At the r²SCAN+rVV10 level, CaCl6Cs2Mg in Fm-3m shows a magnetic moment per atom of 0.00 μB/atom. According to HSE06 (on a learned potential's structures, which DFT didn't relax again where its forces were small, with any size correction from that potential's own relaxations, and in HSE06's lattice), Li2FeO2 in C2/m (ion: Li, by: vacancy, directions: 1) has an activation energy for lithium migration by the vacancy mechanism along the most favourable path, calculated with HSE06 of 0.27 eV. According to r2SCAN meta-GGA, the (101) surface of FeSn2 in I4/mcm has a surface energy of 0.75 J/m^2. At the r2SCAN meta-GGA level, Be2LaPt3 in Cmmm shows a bulk modulus of 152 GPa. At the HSE06 hybrid DFT level, GeNa2P2Sn in Pmc2_1 shows a theoretical direct band gap of 1.07 eV. According to r²SCAN+D4, GaITe(11-22) surface in P3m1 has a surface energy of 0.29 J/m^2. At the r2SCAN meta-GGA level, Ge51Pb(11-20) surface in R3 shows a surface energy of 1.11 J/m^2. According to HSE06 hybrid DFT, pyrochlore dysprosium titanate (remark: 4f levels left out) has a theoretical band gap of 4.49 eV. According to r2SCAN meta-GGA, Ba5BiO7Sc2 in P4/mmm has an E_surf for the lowest-energy termination of the most easily formed face of 0.48 J/m^2 and a WF of the most easily formed facet in its most stable termination of 1.58 eV. At the HSE06 hybrid DFT level, Cu2Ni2SnZn3 in P6_3/mmc shows an enthalpy of formation of -0.15 eV per atom. According to r²SCAN+U, MnHfO3 in Ibca has a density of 7.53 g/cm3 and an energy relative to competing phases of 32 meV atom⁻¹. According to r2SCAN meta-GGA, C2Cd2Ta3 in R-3m has a magnetic moment per atom of 0.00 μB/atom. According to HSE06 hybrid DFT, TlMgHgNbO6 in R3 has a theoretical band gap of 2.56 eV. At the r²SCAN+U level, Ca5O13V3 in P6_3/m shows a maximum atomic magnetic moment μ_max of 0.88 μ_B, a volume magnetization μ_0M of 0.00 T and an energy change from FM to the most stable non-FM ordering of -12 meV per magnetic atom. According to r2SCAN meta-GGA, BeInAl2AsSe3S in P1 has an elastic shear modulus of 29 GPa and a Young's modulus of 73 GPa. At the r2SCAN meta-GGA level, Sr2(SO4)2·H2O in P3_1 shows a mean atomic volume of 12.9 Å³ per atom. According to r²SCAN+rVV10, AsCuF6N2 in P2_12_12_1 has a magnetic moment per atom of 0.00 μB/atom. According to r²SCAN+rVV10, Ag4In2Mg13PbTe20(100) surface in I-4 has a surface energy of 0.56 J/m^2. According to r²SCAN+rVV10, CuTe4Tl2V(010) surface in Fddd has a surface energy of 0.25 J/m^2. According to HSE06 hybrid DFT, TlLaMgWO6 in P21/m has a mean atomic volume of 12.9 Å³ per atom. At the r2SCAN meta-GGA level, AlCo2Ta(111) surface in P4/mmm shows a work function φ of 4.51 eV. According to r²SCANh, Be11NiSe12 in Fdd2 has a density of 4.81 g/cm3 and an energy relative to competing phases of 514 meV atom⁻¹. At the r2SCAN meta-GGA level, Nb7O20V(110) surface in Immm shows an E_vac − E_VBM of 6.74 eV. According to r²SCAN+rVV10, LiSbO3 (lithium antimonate) in Pnna has a mean atomic volume of 10.7 Å³ per atom. As measured, LiSbO3 (Pnna) has a volume of 10.78 Å³/atom (diffraction).